the cadmium mercury zinc telluride CdHg2Zn2Te5 (Imm2) was studied in Stillinger-Weber (force field), where its bulk modulus B equals 47 GPa. SiGe5N8 (R-3m) was studied in MACE-MPA-0 (machine-learned potential), where its bulk modulus B equals 206 GPa. Within MACE-MPA-0 (machine-learned potential), the calcium magnesium oxide CaMgO4 (P21/c) is found to have a bulk modulus B of 111 GPa. In4Al2P3As3 (Cm) was studied in PET-OMat-S (machine-learned potential), where its bulk modulus B equals 59 GPa. Within MACE-MPA-0 (machine-learned potential), ZnBi2O6 (Pmn21) is found to have a bulk modulus B of 79 GPa. Within PBEsol+D3(BJ), the rubidium lanthanum fluoride RbLaF4 (R-3m) is found to have a bulk modulus B of 50 GPa. Within DFT (PBEsol), the hafnium tungsten oxide HfWO4 (Cmmm) is found to have a bulk modulus B of 254 GPa. Within PET-MAD-S 1.6 (machine-learned potential), Ag2CuSn (Pmn21) is found to have a bulk modulus B of 91 GPa. rock-salt SnSe (Fm-3m) was studied in DFT (PBE), where its bulk modulus B equals 50 GPa. In experiments on SnSe (alpha-SnSe, GeS type, orthorhombic Pnma), the bulk modulus is 31.1 GPa (synchrotron powder XRD in DAC). InAl5P2As3Sb (P1) was studied in DFT (PBE), where its bulk modulus B equals 65 GPa. Within Stillinger-Weber (force field), Zn3SSeTe (P3m1) is found to have a bulk modulus B of 91 GPa. Within MACE-MPA-0 (machine-learned potential), the yttrium niobium oxide YNbO4 (P21) is found to have a bulk modulus B of 129 GPa. the Mo-W-Sn compound MoW2Sn6 (C222) was studied in DFT (PBE), where its bulk modulus B equals 128 GPa. Ga2AlInO6 (R3) was studied in SevenNet-l3i5 (machine-learned potential), where its bulk modulus B equals 187 GPa. Within PET-OMat-S (machine-learned potential), the scandium hafnium nitride ScHf3N (Cmcm) is found to have a bulk modulus B of 110 GPa. CsK3Pd2Cl8 (Fmmm) was studied in PET-OMAD-S (machine-learned potential), where its bulk modulus B equals 13 GPa.